LDA run on cuprite Cu2O finished: lattice constant a = 4.182 Å, density = 6.498 g/cm³, mean distance to the nearest neighbour = 1.811 Å; vs observed: a = 4.268 Å (cuprite, simple cubic, powder, 293 K, quoted earlier experiment), density = 6.1047 g/cm³ (cuprite, X-ray)
PBEsol run on HfTiS4 (hafnium titanium sulfide) (P-4m2, No. 115) finished: lattice constant a = 4.253 Å, lattice constant c = 6.184 Å, density = 5.264 g/cm³, mean distance to the nearest neighbour = 2.458 Å
LDA run on Sr2OCl2 (Cmmm, No. 65), on the lattice of Ba2OCl2 finished: mean electron mass = 0.41 m_e
CHGNet 0.3.0 (machine-learned potential) run on Hf3Al3C5 (hafnium aluminum carbide) (P63/mmc, No. 194), -1% biaxial strain in the (0001) plane finished: volume = 11.9 Å³/atom
LDA run on C14 ZrMn2 finished: volume = 13.4 Å³/atom
PBE run on AuGa2 (P4/mmm) finished: volume = 19.5 Å³/atom; vs observed: AuGa2 (Fm-3m): volume = 18.57 Å³/atom (diffraction)
PBEsol run on trirutile Cr2WO6, spins ferromagnetic finished: density of states within about 0.4 eV of the Fermi level = 0.225 states/eV per atom, spin polarisation near the Fermi level = 52.82 %, largest spin moment on one atom = 2.701 μB; vs observed: Cr2WO6 (P42/mnm): ordered moment = 2.14 μB (for Cr, 4.2 K)
PBEsol run on BiS2 (C2/m), +0.8% uniaxial strain along [100] finished: lattice constant a = 15.88 Å, lattice constant b = 3.980 Å, lattice constant c = 11.23 Å, density = 6.511 g/cm³, mean distance to the nearest neighbour = 2.455 Å, shortest distance from S to its first shell of neighbours = 2.056 Å
MACE-MPA-0 (machine-learned potential) run on L10 PtZn (P4/mmm, No. 123), -3.6% biaxial strain in the (001) plane, other dimensions held finished: lowest optical phonon at the zone centre (negative if imaginary) = 165.6 cm⁻¹
PBE0@PBE run on In2Ga3AlAs6 (P1), +2.4% biaxial strain in the (001) plane finished: calculated band gap = 1.29 eV
PBE run on HfTaTe4 (hafnium tantalum telluride) (P2/m, No. 10) finished: density of states within about 0.2 eV of the Fermi level = 0.521 states/eV per atom
PBE+D3(BJ) run on AuSe3 (gold selenide) (P4/mmm, No. 123) finished: lattice constant a = 2.781 Å, lattice constant c = 11.12 Å, density = 8.376 g/cm³, mean distance to the nearest neighbour = 2.587 Å